Simulation summary

ordered Cd0.2Zn0.8Se (No. 160), -1.5% biaxial strain parallel to (0001)
functional: DFT-HSE06
computed smallest valence-to-conduction band gap at the same k-point: 1.865 eV
elastic strain energy: 4.007 meV/atom
mean in-plane stress σ_∥ (positive = tensile): -1.797 GPa
measured: Cd0.2Zn0.8Se (alloy, zincblende, F-43m): band gap = 2.37 eV (film, 300 K, spectroscopic ellipsometry)

Nb2Si (No. 189)
functional: r2SCAN+SOC
mean density of states in a window of roughly ±0.2 eV centred on E_F: 0.883 states/eV per atom

MgSn5 (No. 189)
functional: DFT-PBEsol
ΔE_f: -0.1 eV per atom

HfS2 (No. 166)
functional: r2SCAN+D3(BJ)
computed smallest valence-to-conduction band gap at the same k-point: 2.327 eV